We ran PBE on D022 tantalum trialuminide (under 4 GPa pressure) and found that its volume is 15.5 Å³ per atom. Experiment gives TaAl3 (I4/mmm) at ambient pressure a volume of 15.75 Å³/atom (293 K, diffraction). We ran PBEsol on ordered W0.5Mo0.5 (R-3m) and found that its volume is 15.5 Å³ per atom. We ran r²SCAN on K3TaV2O9 (P4/mmm) and found that its volume is 11.6 Å³ per atom. We ran PBE on cubic Laves phase CaPd2 (under 6 GPa pressure) and found that its volume is 18.3 Å³ per atom. When monoclinic cobalt monogermanide ((001) biaxial strain, ε = +4.5%) is calculated with PBE, the volume is 14.3 Å³ per atom. When HfSiO4 (hafnium(IV) silicate) (Fmmm) ((100) biaxial strain, ε = -1.2%) is calculated with PBEsol, the volume is 23.2 Å³ per atom. Experimentally, unstrained HfSiO4 (I41/amd) has a volume of 10.73 Å³/atom (diffraction). When westerveldite (iron monoarsenide) is calculated with PBE, the volume is 13.5 Å³ per atom. When FeAs (Pnma) is measured, the volume is 13.81 Å³/atom (diffraction). When InAl2As2Sb (Imm2) (-2% uniaxial strain along [001]) is calculated with MACE-MPA-0 (machine-learned potential), the volume is 27.1 Å³ per atom.